First-principles data

Experimentally, ZnGeP2 (I-42d) has a volume of 20.05 Å³/atom (diffraction). With DFT-r2SCAN, we obtain for chalcopyrite zinc germanium diphosphide a volume per atom of 19.9 Å³/atom.
Calculations on cubic Ge₃As₄ [P4̄3m] with DFT-PBEsol yield a volume per atom of 22.7 Å³/atom.
With r²SCAN+rVV10, we obtain for cubic Cu₂In [Fd3̄m] a volume per atom of 14.4 Å³/atom.
With DFT-r2SCAN, we obtain for monoclinic ordered TlGaSTe₀.₅Se₀.₅ [Pm] (remark: doubtful: it relaxed to a cell whose proportions differ from the given one's by over 8%) a volume per atom of 26.7 Å³/atom.
Calculations on monoclinic ZrHf₂S₂Se₄ [C2] with r²SCAN+rVV10 yield a volume per atom of 24.5 Å³/atom.
Calculations on tetragonal Ga₄Al₂P₃As₃ [P4̄m2] (+1.5% uniaxial strain along [100]) with GFN1-xTB (tight binding) yield a volume per atom of 22.7 Å³/atom.
With BEEF-vdW, we obtain for tetragonal ZrTaN [P4/nmm] a volume per atom of 14.7 Å³/atom.
Calculations on rhombohedral W₄Mo₃ [R3m] with SOGGA11 yield a volume per atom of 15.9 Å³/atom.